scheelite-type HfSiO4 (I41/a) by DFT-r2SCAN => computed band gap 5.47 eV [experiment: HfSiO4 (amorphous): band gap 6.0 eV]
Ti₄Si₃C (Pm-3m) by DFT-PBEsol => volume 14.5 Å³/atom
Ag₃Te₂ (P4mm) by MS1 => formation energy -0.05 eV/atom
Hg₂SeTe (P3m1), under 0.5 GPa by DFT (LDA) => computed band gap 0.00 eV
Na₂LiRhCl₆ (R3), uniaxially strained by -0.8% along [0001] by DFT-r2SCAN => lowest optical phonon at the zone centre (negative if imaginary) 67.15 cm⁻¹, mean electronic relative permittivity 2.959, long-wavelength refractive index (mean over directions) 1.720, birefringence (extraordinary less ordinary index) -0.114
Ta₃TiV₂N₆ (P-6) by SCAN+rVV10 => formation energy -1.38 eV/atom
YAl (Cmcm) by DFT-HSE06 (remark: doubtful: it relaxed to a cell whose proportions differ from the given one's by over 8%) => computed band gap 0.00 eV
Sr₂Sb₂O₇ weberite by DFT-HSE06 => lowest optical phonon at the zone centre (negative if imaginary) 57.14 cm⁻¹
Ir₂PdGa (P4/mmm), with the lattice vectors of Ir₂NiGa by DFT (LDA) => density of states within about 0.2 eV of the Fermi level 0.646 states/eV per atom, mean Fermi velocity 4.154 10⁵ m/s
SrRuZnH6 (R3m) by PET-OMat-S+D3(BJ) (machine-learned potential) => shear modulus (Hill average) 14.79 GPa, Young's modulus (Hill average) 40.79 GPa, elastic constant C11 114.5 GPa, elastic constant C12 28.67 GPa, elastic constant C13 34.81 GPa, elastic constant C33 83.96 GPa
GaAlSe₂ (Pnma) by DFT-PBEsol => static dielectric constant 21.1
HfSnS3Te (P3m1) by DFT-HSE06 (remark: doubtful: it includes the strain energy of another functional's geometry) => formation energy -0.94 eV/atom
NaIrS2 (R-3m) by DFT-PBEsol => formation energy -0.73 eV/atom
BTaO4 (F-43m) by MACE-MPA-0 (machine-learned potential) => volume 18.9 Å³/atom [experiment: BTaO4 (I41/amd): volume 8.82 Å³/atom (diffraction)]
In₄As₂NP (Cm) by PET-MAD-S 1.6 (machine-learned potential) => lowest optical phonon at the zone centre (negative if imaginary) 44.86 cm⁻¹
Ta₅NbC₄ (P4/m) by r2SCAN+SOC => volume 12.0 Å³/atom